Simulation summary

We ran HSE06 on Co2N (space group Pnnm) and found that its average volume per atom is 8.7 Å^3/atom. As measured, it has a volume of 9.52 Å³/atom (diffraction). When Cd<sub>3</sub>Ga<sub>3</sub>Bi<sub>3</sub>SeS<sub>2</sub> (space group No. 8) is calculated with r2SCAN+rVV10+SOC, the average volume per atom is 28.8 Å^3/atom. We ran LDA on the potassium aluminum sulfide KAlS<sub>2</sub> (space group No. 115) and found that its average volume per atom is 25.0 Å^3/atom. When Hg<sub>2</sub>Zn<sub>2</sub>S<sub>3</sub>Se (space group No. 156) is calculated with PET-OMat-S (machine-learned potential), the average volume per atom is 24.3 Å^3/atom. We ran vdW-DF-cx on ordered Si<sub>0.5</sub>Sn<sub>0.5</sub> (space group No. 53) and found that its average volume per atom is 26.5 Å^3/atom. When the iron cobalt tin germanide Fe<sub>8</sub>Co<sub>2</sub>SnGe (space group No. 139) is calculated with PET-OMat-S (machine-learned potential), the average volume per atom is 12.3 Å^3/atom. When the lanthanum cadmium oxide La<sub>2</sub>CdO<sub>2</sub> (space group No. 139) is calculated with PBEsol, the average volume per atom is 22.1 Å^3/atom. We ran r²SCAN on ScMgPt<sub>2</sub>Al intermetallic (space group No. 119) and found that its average volume per atom is 17.9 Å^3/atom. When Cd<sub>3</sub>ZnSTe<sub>3</sub> (space group No. 160) (-3% biaxial strain in the (11-20) plane) is calculated with r²SCAN, the average volume per atom is 30.0 Å^3/atom. We ran LDA on the zirconium arsenide Zr<sub>2</sub>As (space group No. 129) and found that its average volume per atom is 18.8 Å^3/atom. When Cu<sub>2</sub>ZnAsS<sub>4</sub> (space group No. 121) is calculated with r²SCAN, the average volume per atom is 19.3 Å^3/atom. We ran r²SCAN on the zirconium tantalum carbide Zr<sub>2</sub>TaC<sub>2</sub> (space group No. 15) and found that its average volume per atom is 14.8 Å^3/atom. We ran WC on InBNP (space group No. 160) (at 15 GPa) and found that its average volume per atom is 12.5 Å^3/atom. When L12 PtCu<sub>3</sub> (-1.2% biaxial strain in the (001) plane) is calculated with r²SCAN, the average volume per atom is 12.4 Å^3/atom. We ran r2SCAN+rVV10 on tin tetrahydride (space group No. 15) (at 8 GPa) and found that its average volume per atom is 9.5 Å^3/atom. We ran PBEsol on the titanium tantalum carbide TiTa<sub>2</sub>C<sub>2</sub> (space group No. 71) and found that its average volume per atom is 12.5 Å^3/atom. We ran PET-OMat-S (machine-learned potential) on Cs<sub>2</sub>Pb<sub>2</sub>BrCl<sub>5</sub> (space group No. 8) and found that its average volume per atom is 36.6 Å^3/atom. We ran rVV10 on CuAu-ordered copper aluminium diselenide (-1.6% uniaxial strain along [110]) and found that its average volume per atom is 21.9 Å^3/atom. As measured, unstrained CuAlSe2 (I-42d) has a volume of 21.54 Å³/atom (diffraction). We ran PBEsol on AlGaN2 (space group Pmn21) and found that its average volume per atom is 10.9 Å^3/atom. When the yttrium zirconium nitride YZr<sub>3</sub>N<sub>4</sub> (space group No. 65) is calculated with revTPSS, the average volume per atom is 12.6 Å^3/atom. We ran MACE-MPA-0 (machine-learned potential) on Cd<sub>3</sub>PClI<sub>2</sub> (space group No. 6) and found that its average volume per atom is 35.3 Å^3/atom. We ran HISS+SOC on GaAlIn2Sb4 (space group Cm) and found that its average volume per atom is 31.4 Å^3/atom. When CdHe<sub>2</sub>HfF<sub>6</sub> (space group No. 225) is calculated with LDA, the average volume per atom is 14.2 Å^3/atom. We ran PET-OMat-S (machine-learned potential) on body-centered tetragonal indium and found that its average volume per atom is 27.5 Å^3/atom. In experiments on it, the volume is 26.02 Å³/atom (diffraction). We ran SevenNet-l3i5 (machine-learned potential) on LaPtZn intermetallic (space group No. 194) (remark: doubtful: it relaxed to a cell whose proportions differ from the given one's by over 8%) and found that its average volume per atom is 22.3 Å^3/atom. When ScCN<sub>2</sub>F (space group No. 63) is calculated with r²SCAN, the average volume per atom is 10.6 Å^3/atom. When the titanium sulfide Ti<sub>2</sub>S (space group No. 194) is calculated with HSE06, the average volume per atom is 15.7 Å^3/atom. Measurements on Ti2S (Pnnm) find a volume of 14.72 Å³/atom (diffraction). We ran r2SCAN+D3(BJ) on Rh<sub>2</sub>ZnIn intermetallic (space group No. 123) and found that its average volume per atom is 14.6 Å^3/atom. When W<sub>8</sub>NbMo intermetallic (space group No. 2) is calculated with PET-OMAD-S (machine-learned potential), the average volume per atom is 15.8 Å^3/atom. When Cs2SnS2O8 (space group R-3m) is calculated with PBEsol, the average volume per atom is 16.4 Å^3/atom. We ran HSE06 on Hf<sub>3</sub>NbCN<sub>3</sub> (space group No. 47) and found that its average volume per atom is 11.5 Å^3/atom. When Li2TlAsI6 (space group R-3) is calculated with PBEsol, the average volume per atom is 35.8 Å^3/atom.